How well do first-principles methods describe ErHCl (R-3m)?

Lattice constant a
- calculated, rVV10: 3.806 Å
- lab: 3.705 Å (diffraction)

Lattice constant c
- calculated, rVV10: 27.14 Å
- lab: 27.188 Å (diffraction)

Volume
- calculated, r2SCAN+D3(BJ): 18.03 Å³/atom
- calculated, rev-vdW-DF2: 17.63 Å³/atom
- calculated, r2SCAN+rVV10: 17.53 Å³/atom
- calculated, rVV10: 18.91 Å³/atom
- lab: 17.95 Å³/atom (diffraction)